Simulation summary

| Formula | Space group | Case | Method | Remark | Result | experiment |
|---|---|---|---|---|---|---|
| Cu4TeS3 | Pmn21 | - | r²SCAN+rVV10 | - | density 5.34 g/cm³; energy above competing phases 40 meV/atom; cohesive energy 3.73 eV/atom; states at Fermi level 0.68 per eV per atom | - |
| Ti3Mn2Hg | P4/mmm | - | DFT (r2SCAN) | - | bulk modulus 90 GPa | - |
| BiInTe | Pnma | - | r²SCAN+rVV10 | - | density 7.14 g/cm³; energy above competing phases 25 meV/atom; cohesive energy 2.85 eV/atom | - |
| MgSiO3 | Pbcn | interstitial F | the study of a defect (r²SCAN, against HSE06's band edges, with one trapped carrier's self-interaction removed) | - | defect's formation energy in mid-gap, under the growth that favours it 1.19 eV; interstitial's formation energy in mid-gap, from its element -2.15 eV | - |
| NaScP2O7 | P21/c | - | r²SCAN+rVV10 | - | elongation of the equilibrium shape 1.17; flatness of the equilibrium shape 1.078; share of the equilibrium shape on its main form of face 53 %; mean surface energy of the equilibrium shape 0.84 J/m²; formation energy of a 5 nm particle -2.781 eV per atom; sphericity of the equilibrium shape 0.85 | - |
| Na2MnCr2O6 | C2/m | - | r²SCAN+U | the magnetic order is undecided | largest atomic moment 2.68 μB; magnetisation 0.29 T; lead of parallel spins over the best other order -15 meV per magnetic atom | - |
| NbP | I41md | (110) surface | DFT (PBEsol) | - | surface energy 2.53 J/m² | - |
| Hf2Ta2SiC3 | R3m | without spin polarization | DFT (r2SCAN) | - | volume 13.2 Å³ per atom | - |
| Sr3MgSi2O8 | C2/c | - | a learned potential, on slabs that it relaxed and DFT didn't | - | mean surface energy of the equilibrium shape, from slabs that a learned potential relaxed and DFT didn't 1.23 J/m²; share of the equilibrium shape on its main form of face, from slabs that a learned potential relaxed and DFT didn't 32 %; flatness of the equilibrium shape, from slabs that a learned potential relaxed and DFT didn't 1.06; elongation of the equilibrium shape, from slabs that a learned potential relaxed and DFT didn't 1.03; sphericity of the equilibrium shape, from slabs that a learned potential relaxed and DFT didn't 0.932 | - |
| Er2Si2O7 | C2/m | - | hybrid DFT (HSE06) | - | density 5.95 g/cm³; energy above competing phases -22 meV/atom | density = 5.78 g/cm³ (type C (monoclinic), powder, 293 K, pycnometer) |
| Ba4Cr2WMoO12 | R-3m | - | DFT (r2SCAN) | - | density 7.26 g/cm³; energy above competing phases 24 meV/atom; cohesive energy 5.92 eV/atom; states at Fermi level 0.15 per eV per atom | - |
| RaSc2O4 | Pnma | - | hybrid DFT (HSE06) | - | calculated band gap 4.62 eV | - |
| Ag4Cu8AuP3S16 | P1 | - | DFT (r2SCAN) | - | volume 18.8 Å³ per atom | - |
| Mg6NiO8 | Fm-3m | - | DFT (r2SCAN) | - | volume 9.6 Å³ per atom | - |
| CuSbSe | C2/m | - | r²SCAN+rVV10 | - | surface energy of the lowest termination of the easiest face 0.19 J/m² | - |
| Rh2AlGe2(01-12) slab | P-3m1 | - | DFT (r2SCAN) | - | work function 4.77 eV | - |
| Ti4C3N(100) slab | Pm-3m | - | RPBE | - | adsorption energy of N by RPBE 0.19 eV | - |
| KCu7S4 | P1 | - | DFT (r2SCAN) | - | energy of formation -0.38 eV per atom | - |
| ScInSn | Cmcm | - | DFT (r2SCAN) | - | density 6.65 g/cm³; energy above competing phases 11 meV/atom; cohesive energy 3.71 eV/atom; states at Fermi level 0.52 per eV per atom | - |
| m-Li2ZrO3 | - | without spin polarization | DFT (r2SCAN) | - | energy of formation -2.96 eV per atom | Li2ZrO3 (C2/c): formation enthalpy = -1777 kJ/mol (298.15 K, isoperibol solution calorimetry) |
| LaNi3Rh2(110) slab | Cmmm | - | DFT (r2SCAN) | on the LaRh side of (110), next to La and Rh | energy of H2S's fragments side by side in r2SCAN -2.90 eV | - |
| SrMgP3O2N5 | P21/c | - | DFT (r2SCAN) | - | energy of formation -1.56 eV per atom | - |
| Y3Cu4Si4(121) slab | Immm | - | DFT (r2SCAN) | - | work function 3.90 eV | - |
| ScMg2Pt(311) slab | Fm-3m | - | DFT (r2SCAN) | - | work function 3.32 eV | - |